DFT results

We ran GGA-PBE on huebnerite MnWO₄ (+3% (100) biaxial strain) and found that its maximum site-projected spin moment is 4.444 μB. As measured, MnWO4 (P2/c) has an ordered moment of 4.6 μB (for Mn, at a low temperature, by neutron powder diffraction, on a polycrystal). When ScFe2Si3 (space group I4/mmm) is calculated with GGA-PBE, the maximum site-projected spin moment is 1.680 μB. We ran r2SCAN meta-GGA on monoclinic MnSe₂O₆ (space group P2₁/c) ([001] axis strained uniaxially by +3%) and found that its maximum site-projected spin moment is 2.822 μB, its E_strain is 1.789 meV/atom and its longitudinal stress in uniaxial tension (+) or compression (−) is 1.546 GPa. When rhombohedral BiFeO₃ (+2% (0001) biaxial strain) is calculated with GGA-PBE, the maximum site-projected spin moment is 3.718 μB, the E_strain is 8.280 meV/atom and the average in-plane stress (tensile positive) is 5.236 GPa. When unstrained BiFeO3 (rhombohedrally distorted perovskite, R3c) is measured, the ordered moment is 4.11 μB (single crystal, for Fe). When orthorhombic Mn₂SeTe (space group C222) ([001] axis strained uniaxially by +2%) is calculated with HSEsol, the maximum site-projected spin moment is 4.255 μB. We ran r2SCAN meta-GGA on trigonal Na₃V₃O₈ (space group P3̄m1) and found that its maximum site-projected spin moment is 1.690 μB. When cubic Ba₂MnMoO₆ (space group Fm3̄m) (under an applied pressure of 4 GPa) is calculated with HSE06 hybrid DFT, the maximum site-projected spin moment is 4.108 μB. Experimentally, Ba2MnMoO6 (cubic rock-salt-ordered double perovskite, Fm-3m) at ambient pressure has an ordered moment of 4.04 μB (powder, for Mn, neutron diffraction). We ran GGA-PBEsol on rhombohedral BaFe₂TiO₆ (space group R3) and found that its maximum site-projected spin moment is 3.614 μB. We ran PBE+U on hexagonal perovskite RbNiCl₃ ([0001] axis strained uniaxially by +1%) and found that its maximum site-projected spin moment is 1.687 μB. Experiment gives unstrained RbNiCl3 (P63/mmc) an ordered moment of 1.2 μB (for Ni, neutron diffraction). We ran PBE+U on Ir2CoO6 (space group C2/c) and found that its maximum site-projected spin moment is 2.660 μB. When monoclinic V₂ReOsO₈ (space group P2₁/m) is calculated with r2SCAN meta-GGA, the maximum site-projected spin moment is 1.630 μB. When orthorhombic Tl₂PdFeF₇ (space group Imma) is calculated with PBE+U, the maximum site-projected spin moment is 4.370 μB. We ran mBJ on CuMnO2 (space group P-1) (at 1.5 GPa) and found that its maximum site-projected spin moment is 3.552 μB. In experiments on CuMnO2 (triclinic, magnetically ordered, P-1) at ambient pressure, the ordered moment is 3.05 μB (powder, for Mn, earlier neutron diffraction). We ran PW91 on tetragonal Gd₂CuO₄ (space group I4/mmm) (same cell size and shape as Pr₂CuO₄) and found that its maximum site-projected spin moment is 6.883 μB. We ran LDA+U on CuCrO2 (space group C2/m) (+2.4% uniaxial strain along [001], other dimensions held) and found that its maximum site-projected spin moment is 2.856 μB. In the lab, CuCrO2 (R-3m) shows an ordered moment of 2.8 μB (for Cr, give or take 0.2, the largest moment of an elliptical helix, at 5 K, by neutron diffraction, on a single crystal). When trigonal LaFeO₃ (space group P3m1) (same cell size and shape as LaScO₃) is calculated with GGA-PBE, the maximum site-projected spin moment is 4.097 μB. In the lab, unstrained LaFeO3 (Pnma) shows an ordered moment of 4.6 μB (for Fe). When NiO (space group R-3m) (+3% uniaxial strain along [11-20]) is calculated with GGA-PBEsol, the maximum site-projected spin moment is 1.269 μB, the E_strain is 4.228 meV/atom and the longitudinal stress in uniaxial tension (+) or compression (−) is 5.286 GPa. As measured, unstrained NiO (rhombohedral, R-3m) has an ordered moment of 2 μB (for Ni, neutron diffraction). We ran HSE06 hybrid DFT on tetragonal Ba₂CuTeO₆ (space group I4/m) (same cell size and shape as Sr₂CuTeO₆) and found that its maximum site-projected spin moment is 0.767 μB. We ran r2SCAN meta-GGA on double perovskite Ba2NiMoO6 (space group Fm-3m) (remark: not the ground state) and found that its maximum site-projected spin moment is 1.677 μB. When it is measured, the ordered moment is 2.04 μB (for Ni, by neutron diffraction, on a powder). When tetragonal Li₂Cu₄FeO₄ (space group P4₂/nmc) is calculated with r2SCAN meta-GGA, the maximum site-projected spin moment is 3.550 μB. When orthorhombic WTi₃O₈ (space group Cmmm) is calculated with r2SCAN meta-GGA, the maximum site-projected spin moment is 0.731 μB. When orthorhombic NiHf₂O₅ (space group Cmcm) is calculated with PBE+U, the maximum site-projected spin moment is 1.800 μB. We ran PBE+U on monoclinic Ag₄CoNi₃O₈ (space group C2/m) and found that its maximum site-projected spin moment is 1.700 μB. We ran GGA-PBE on trigonal LaGdO₃ (space group P3m1) (under biaxial strain of +2% in the (0001) plane, other dimensions fixed) and found that its maximum site-projected spin moment is 6.776 μB, its E_strain is 11.51 meV/atom and its average in-plane stress (tensile positive) is 5.977 GPa. When tetragonal La₇Mn₂Al (space group P4/mbm) is calculated with GGA-PBE, the maximum site-projected spin moment is 2.970 μB. When orthorhombic Y₃Fe₄Sn₄ (space group Immm) is calculated with GGA-PBE, the maximum site-projected spin moment is 2.380 μB. When monoclinic MnCl₂ (space group C2/m) ([100] axis strained uniaxially by +2%) is calculated with DFT-LDA, the maximum site-projected spin moment is 4.263 μB. When tetragonal Ca₇Fe₄Ge₁₃ (space group P4/m) is calculated with GGA-PBE, the maximum site-projected spin moment is 1.310 μB. We ran GGA-PBE on LaMn12B6 (space group R-3m) and found that its maximum site-projected spin moment is 1.550 μB. We ran PBE+U on BaCuVF6 (space group P-31c) and found that its maximum site-projected spin moment is 1.980 μB. We ran r2SCAN meta-GGA on tetragonal Sr₂NiMoO₆ ([100] axis strained uniaxially by +1%) and found that its maximum site-projected spin moment is 1.672 μB. In experiments on unstrained Sr2NiMoO6 (I4/m), the ordered moment is 1.92 μB (for Ni, 2 K, neutron powder diffraction). We ran AM05 on perovskite RbMnF3 (space group Pm-3m) (+2% biaxial strain in the (001) plane, other dimensions held) and found that its maximum site-projected spin moment is 4.533 μB, its E_strain is 5.404 meV/atom and its average in-plane stress (tensile positive) is 2.716 GPa.